Formula, Space group, Method, Remark, Volume per atom [Å3/atom], experiment
wurtzite CdSe, P6₃mc, optB88-vdW, -, 29.4, volume = 28.05 Å³/atom (diffraction)
Gd2O3, Ia-3, RPBE, -, 16.4, "volume = 15.80 Å³/atom (293 K, diffraction)"
orthorhombic Cs₂HgSe₂, Pbam, r2SCAN, -, 42.0, "volume = 39.83 Å³/atom (100 K, diffraction)"
Cu3SbSe3, Pnma, r2SCAN, -, 20.7, volume = 20.70 Å³/atom (diffraction)
monoclinic RbAuI₃, C2/m, r2SCAN, -, 42.3, "volume = 40.85 Å³/atom (295 K, diffraction)"
orthorhombic LaRh, Cmcm, B3LYP, -, 24.9, -
orthorhombic SrMgSnSe₄, Fdd2, r2SCAN0, -, 29.0, "volume = 28.47 Å³/atom (293 K, diffraction)"
triclinic WOF₄, P1̄, PBEsol, it relaxed far from the starting structure, 18.8, WOF4 (C2/m): volume = 14.86 Å³/atom (diffraction)